{"formula": "MgCoGeO4", "sg": "Imma", "xc": "GGA-PBEsol", "min. optical phonon freq. at Γ (imag. as negative) [cm⁻¹]": 142.4}
{"formula": "cubic AgLi2Sn", "sg": "#216", "xc": "GGA-PBEsol", "min. optical phonon freq. at Γ (imag. as negative) [cm⁻¹]": 126.5}
{"formula": "CdCl2-type nickel dichloride", "sg": "#166", "case": "+2% biaxial strain in the (0001) plane", "xc": "rev-vdW-DF2", "min. optical phonon freq. at Γ (imag. as negative) [cm⁻¹]": 164.8}
{"formula": "AgBiClP", "case": "2D sheet", "xc": "MACE-MPA-0 (machine-learned potential)", "min. optical phonon freq. at Γ (imag. as negative) [cm⁻¹]": -39.62}
{"formula": "rhombohedral CN3Zr6", "sg": "#146", "xc": "PET-OMAD-S (machine-learned potential)", "min. optical phonon freq. at Γ (imag. as negative) [cm⁻¹]": 143.0}
{"formula": "cubic AuInLi2", "sg": "#216", "case": "at 5 GPa", "xc": "PET-OMAD-S (machine-learned potential)", "min. optical phonon freq. at Γ (imag. as negative) [cm⁻¹]": 140.9}
{"formula": "YPtSb", "sg": "F-43m", "case": "+2% biaxial strain in the (001) plane, other dimensions held", "xc": "r2SCAN+SOC", "min. optical phonon freq. at Γ (imag. as negative) [cm⁻¹]": 110.9}
{"formula": "cubic niobium iron antimonide", "sg": "#216", "xc": "GGA-PBEsol", "min. optical phonon freq. at Γ (imag. as negative) [cm⁻¹]": 211.4, "n_e − n_o": 0.000}
{"formula": "rhombohedral ordered Sn0.25Si0.75", "sg": "#160", "xc": "GFN1-xTB (tight binding)", "min. optical phonon freq. at Γ (imag. as negative) [cm⁻¹]": 57.14}
{"formula": "trigonal HfSSe", "sg": "#156", "case": "+1.5% biaxial strain in the (0001) plane, other dimensions held", "xc": "PBE+D3(BJ)", "min. optical phonon freq. at Γ (imag. as negative) [cm⁻¹]": 110.3}
{"formula": "Li3LaBi2", "sg": "P-3m1", "case": "-2% biaxial strain in the (0001) plane", "xc": "RPBE", "min. optical phonon freq. at Γ (imag. as negative) [cm⁻¹]": 60.18}
{"formula": "Al2AsSb", "sg": "P-4m2", "xc": "GGA-PBE", "min. optical phonon freq. at Γ (imag. as negative) [cm⁻¹]": 78.41}
{"formula": "tetragonal Co2CuNb", "sg": "#123", "xc": "SevenNet-0 (machine-learned potential)", "remark": "doubtful: it relaxed to a cell whose proportions differ from the given one's by over 8%", "min. optical phonon freq. at Γ (imag. as negative) [cm⁻¹]": 88.50}
{"formula": "tetragonal ordered Cd0.5Zn0.5S", "sg": "#115", "xc": "GGA-PBEsol", "min. optical phonon freq. at Γ (imag. as negative) [cm⁻¹]": 61.84, "average high-frequency dielectric constant": 6.269, "directionally averaged long-wavelength refractive index": 2.504}
{"formula": "ScAlO3", "sg": "I4/mcm", "xc": "GGA-PBE", "min. optical phonon freq. at Γ (imag. as negative) [cm⁻¹]": -281.6}
{"formula": "trigonal ordered HgS0.5Se0.5", "sg": "#156", "case": "-2.25% biaxial strain in the (0001) plane", "xc": "PET-OMat-S (machine-learned potential)", "min. optical phonon freq. at Γ (imag. as negative) [cm⁻¹]": 22.51}
{"formula": "hexagonal HfRe2", "sg": "#194", "case": "+1.5% biaxial strain in the (0001) plane", "xc": "GGA-PBEsol", "min. optical phonon freq. at Γ (imag. as negative) [cm⁻¹]": 69.08}
{"formula": "sulvanite-type copper tantalum selenide", "sg": "#215", "case": "+0.8% uniaxial strain along [111]", "xc": "r2SCAN+D3(BJ)", "min. optical phonon freq. at Γ (imag. as negative) [cm⁻¹]": 74.05, "average high-frequency dielectric constant": 6.800, "directionally averaged long-wavelength refractive index": 2.608, "n_e − n_o": 0.008}
{"formula": "2H-silicon carbide", "case": "-0.75% biaxial strain in the (10-10) plane", "xc": "GGA-PBEsol", "min. optical phonon freq. at Γ (imag. as negative) [cm⁻¹]": 251.9, "average high-frequency dielectric constant": 7.121, "directionally averaged long-wavelength refractive index": 2.668, "experiment": "unstrained SiC (2H, P63mc): refractive index = 2.6686 (at 500 nm); unstrained SiC (P63mc): electronic permittivity = 6.84 (along c, long-wavelength limit of Cauchy fit to measured indices)"}
{"formula": "Sb2Se2Te", "sg": "R-3m", "case": "+3% biaxial strain in the (0001) plane", "xc": "DFT-LDA", "min. optical phonon freq. at Γ (imag. as negative) [cm⁻¹]": 61.95}
{"formula": "K2SiBrI5", "sg": "I4mm", "xc": "r²SCAN", "min. optical phonon freq. at Γ (imag. as negative) [cm⁻¹]": -31.73}
{"formula": "GaAlAsSb", "sg": "R3m", "case": "at 3 GPa", "xc": "PET-MAD-S 1.6 (machine-learned potential)", "min. optical phonon freq. at Γ (imag. as negative) [cm⁻¹]": 55.63}
{"formula": "ZnSnP2", "sg": "P-4m2", "xc": "optB88-vdW", "min. optical phonon freq. at Γ (imag. as negative) [cm⁻¹]": 84.22}
{"formula": "cubic silver(I) selenide", "sg": "#225", "case": "-1.2% biaxial strain in the (001) plane", "xc": "GGA-PBE", "min. optical phonon freq. at Γ (imag. as negative) [cm⁻¹]": 25.31}
{"formula": "gallium antimonide", "case": "2D sheet", "xc": "PET-OMAD-S (machine-learned potential)", "min. optical phonon freq. at Γ (imag. as negative) [cm⁻¹]": -76.53}
{"formula": "beta-MgPd3", "xc": "r²SCAN", "min. optical phonon freq. at Γ (imag. as negative) [cm⁻¹]": 133.6}
{"formula": "fluorite-type CoSi2", "sg": "Fm-3m", "xc": "PET-MAD-S 1.6 (machine-learned potential)", "min. optical phonon freq. at Γ (imag. as negative) [cm⁻¹]": 302.1}
{"formula": "trigonal lithium gallium sulfide", "sg": "#156", "xc": "SevenNet-l3i5 (machine-learned potential)", "min. optical phonon freq. at Γ (imag. as negative) [cm⁻¹]": 23.78}
{"formula": "InGaB2N4", "sg": "P-42m", "xc": "GGA-PBE", "min. optical phonon freq. at Γ (imag. as negative) [cm⁻¹]": 174.8, "average high-frequency dielectric constant": 6.481}
{"formula": "rhombohedral ordered Sc0.5In0.5N", "sg": "#166", "case": "-1% biaxial strain in the (0001) plane", "xc": "GGA-PBE", "min. optical phonon freq. at Γ (imag. as negative) [cm⁻¹]": 128.3, "average high-frequency dielectric constant": 9.118}
{"formula": "tetragonal ordered Sc0.75In0.25N", "sg": "#123", "case": "-2% uniaxial strain along [100]", "xc": "GGA-PBEsol", "min. optical phonon freq. at Γ (imag. as negative) [cm⁻¹]": 115.0}
{"formula": "tantalum(IV) sulfide", "case": "2D sheet, +1.5% biaxial strain in its plane", "xc": "PET-MAD-S 1.6 (machine-learned potential)", "min. optical phonon freq. at Γ (imag. as negative) [cm⁻¹]": 212.2}